Computed values

In the lab, YVO4 (I41/amd) shows a volume of 13.28 Å³/atom (diffraction).
Q: What does DFT-r2SCAN give for scheelite-type YVO4 [I41/a]?
A: The V/N is 12 Å³ per atom.

Q: What does r²SCAN+rVV10 give for tetragonal ordered Mg$_{0.25}$Hg$_{0.75}$Se [I$\bar{4}$2m] (remark: may be too low, without LO-TO splitting)?
A: The upper limit of the phonon spectrum is 293 1/cm.